Experimentally, Co (Fm-3m) has a Young's modulus of 199.7 GPa (β (fcc), 298 K) and a C11 of 225 GPa (298 K). Experimentally, Co (P63/mmc) has a shear modulus of 76.532 GPa. With DFT (r2SCAN), we obtain for face-centered cubic cobalt metal a D(E) averaged from about 0.2 eV below to about 0.2 eV above E_F of 0.646 states/eV per atom, a Fermi-surface average of v_F of 5.414 10⁵ m/s, a spin polarization near E_F of -61.03 %, a G_VRH of 108.6 GPa, a polycrystalline Young's modulus (Hill) of 278.5 GPa and a single-crystal elastic constant C11 of 287.9 GPa. With rSCAN, we obtain for face-centered cubic elemental ruthenium a D(E) averaged from about 0.2 eV below to about 0.2 eV above E_F of 1.049 states/eV per atom and a Fermi-surface average of v_F of 7.057 10⁵ m/s. Calculations on Co4 Cr1 Fe1 Ge2 [R-3m, #166] with DFT (PBEsol) (remark: doubtful: the average over energy may be far from the value at the Fermi level itself, and can even change the other way) yield a D(E) averaged from about 0.2 eV below to about 0.2 eV above E_F of 0.533 states/eV per atom and a spin polarization near E_F of 26.13 %. With DFT (PBE), we obtain for Co3 Ru3 Ta2 [Pmmm, #47] a D(E) averaged from about 0.2 eV below to about 0.2 eV above E_F of 1.088 states/eV per atom. Calculations on Cd2Co3O5 [I-4m2] with DFT (PBE) yield a D(E) averaged from about 0.2 eV below to about 0.2 eV above E_F of 0.619 states/eV per atom, a spin polarization near E_F of -63.90 % and a largest atomic spin magnetic moment of 2.354 Bohr magnetons. Calculations on an atomically thin sheet of Mo1 Nb2 S8 W1 (+1% biaxial strain in its plane) with DFT (PBE) yield a D(E) averaged from about 0.2 eV below to about 0.2 eV above E_F of 0.367 states/eV per atom, an E_strain of 2.929 meV per atom and a mean normal membrane stress (tension positive) of 1.431 N/m. Calculations on Re2SSe3 [P3m1] with DFT (r2SCAN) yield a D(E) averaged from about 0.2 eV below to about 0.2 eV above E_F of 0.706 states/eV per atom. With DFT (PBE), we obtain for an atomically thin sheet of molybdenum(IV) selenide a D(E) averaged from about 0.2 eV below to about 0.2 eV above E_F of 0.438 states/eV per atom. With DFT (PBEsol), we obtain for Cr1 Ta2 W2 Zr1 [C2/m, #12] a D(E) averaged from about 0.2 eV below to about 0.2 eV above E_F of 0.501 states/eV per atom. With DFT (PBE), we obtain for Li1 Mg2 Pd1 [Fm-3m, #225] (on the lattice of Mg2PtPd) a D(E) averaged from about 0.2 eV below to about 0.2 eV above E_F of 0.389 states/eV per atom and a Fermi-surface average of v_F of 8.437 10⁵ m/s. Calculations on H1 Ni1 O2 [Cmcm, #63] (on the lattice of HFeO2) with DFT (LDA) yield a D(E) averaged from about 0.2 eV below to about 0.2 eV above E_F of 0.427 states/eV per atom. Calculations on Fe3NiB2 [Fmm2] with DFT (PBEsol) yield a D(E) averaged from about 0.2 eV below to about 0.2 eV above E_F of 0.747 states/eV per atom, a spin polarization near E_F of -17.60 % and a largest atomic spin magnetic moment of 1.974 Bohr magnetons. Calculations on C1 Si7 [P-43m, #215] (-1.5% biaxial strain in the (001) plane) with DFT (LDA) yield a D(E) averaged from about 0.2 eV below to about 0.2 eV above E_F of 0.071 states/eV per atom, an E_strain of 4.984 meV per atom and an average in-plane stress (σ_xx + σ_yy)/2 (tensile > 0) of -3.135 GPa. Calculations on Au1 Ni2 Sn1 [Cmcm, #63] (-1.2% biaxial strain in the (001) plane) with DFT (PBEsol) yield a D(E) averaged from about 0.2 eV below to about 0.2 eV above E_F of 0.523 states/eV per atom, an E_strain of 3.357 meV per atom and an average in-plane stress (σ_xx + σ_yy)/2 (tensile > 0) of -3.009 GPa. With DFT (PBEsol), we obtain for C2 Nb1 Si1 [P3m1, #156] a D(E) averaged from about 0.2 eV below to about 0.2 eV above E_F of 0.586 states/eV per atom and a Fermi-surface average of v_F of 3.060 10⁵ m/s. Calculations on Pb1 Si1 Sn2 [Pmm2, #25] (+1.5% biaxial strain in the (001) plane) with DFT (PBE) (remark: doubtful) yield a D(E) averaged from about 0.2 eV below to about 0.2 eV above E_F of 0.141 states/eV per atom.